Simulation summary

compound & space group & case & method & remark & result & lab value \\
\hline
lead iron oxide PbFe$_{2}$O$_{4}$ & Cc, #9 & - & WC & - & maximum site-projected spin moment 3.449 Bohr magnetons & - \\
chromium tantalum oxide CrTaO$_{4}$ & I4$_{1}$md, #109 & +2% equibiaxial strain in (001) & PBE & - & maximum site-projected spin moment 2.986 Bohr magnetons & - \\
HgMnSeTe & P3m1, #156 & - & PW91+U & - & maximum site-projected spin moment 4.587 Bohr magnetons & - \\
copper aluminum chromium sulfide CuAlCr$_{4}$S$_{8}$ & F$\bar{4}$3m, #216 & +1% equibiaxial strain in (111) & PBEsol & - & maximum site-projected spin moment 2.854 Bohr magnetons; energy relative to the unstrained structure 1.676 meV atom⁻¹; direction-averaged in-plane stress σ$_{ip}$ (positive for tension) 1.742 GPa & unstrained CuAlCr4S8 (F-43m): ordered moment = 2.2 μB (for Cr, 2 K, powder neutron diffraction) \\
LuCr4Si8 & I4/mmm & - & PBE & - & maximum site-projected spin moment 0.000 Bohr magnetons & - \\
lanthanum iron aluminum oxide La$_{2}$FeAlO$_{6}$ & P4/mmm, #123 & external pressure of 5 GPa & r²SCAN & doubtful & maximum site-projected spin moment 2.256 Bohr magnetons & - \\
intermetallic Ni$_{3}$Cu$_{4}$ & C2/m, #12 & uniaxially strained by +1% along [010] & PBEsol & - & maximum site-projected spin moment 0.107 Bohr magnetons; energy relative to the unstrained structure 0.565 meV atom⁻¹; stress along the uniaxial loading direction (positive for tension) 1.899 GPa & - \\
intermetallic NbV$_{2}$Pd$_{5}$Ni$_{4}$ & Pmmn, #59 & - & PBE & - & maximum site-projected spin moment 0.250 Bohr magnetons & - \\
MnZrO3 & R-3 & -1.6% uniaxial strain along [1-100] & PBEsol & - & maximum site-projected spin moment 4.373 Bohr magnetons; energy relative to the unstrained structure 1.632 meV atom⁻¹; stress along the uniaxial loading direction (positive for tension) -2.619 GPa & - \\
O6 Ru1 Sn1 Sr2 & I4/m, no. 87 & - & PBEsol & doubtful & maximum site-projected spin moment 1.055 Bohr magnetons & - \\
barium manganese antimonide BaMnSb$_{2}$ & I4/mmm, #139 & ε = +1.5% along [110], all other strain components zero & AM05 & - & maximum site-projected spin moment 4.101 Bohr magnetons & BaMnSb2 (I4/mmm): ordered moment = 3.95 μB (for Mn, at 4 K, by neutron diffraction, on a single crystal) \\
manganese zinc fluoride Mn$_{3}$ZnF$_{8}$ & P$\bar{4}$2m, #111 & uniaxially strained by +1.2% along [001] & PBEsol & - & maximum site-projected spin moment 4.465 Bohr magnetons; energy relative to the unstrained structure 0.468 meV atom⁻¹; stress along the uniaxial loading direction (positive for tension) 1.358 GPa & - \\
BiCrO3 & R32 & -3% uniaxial strain along [0001] & PBE0 & - & maximum site-projected spin moment 2.462 Bohr magnetons & unstrained BiCrO3 (monoclinic distorted perovskite, C2/c): ordered moment = 2.55 μB (powder, for Cr, neutron diffraction) \\
cobalt niobium oxide Co$_{3}$Nb$_{2}$O$_{8}$ & C2/c, #15 & - & r²SCAN & - & maximum site-projected spin moment 2.610 Bohr magnetons & - \\
monoclinic MnSb$_{2}$S$_{4}$ & - & -0.75% equibiaxial strain in (001) & LDA & - & maximum site-projected spin moment 4.137 Bohr magnetons & - \\
potassium neodymium telluride KNdTe$_{2}$ & R$\bar{3}$m, #166 & - & r²SCAN & - & maximum site-projected spin moment 2.748 Bohr magnetons & - \\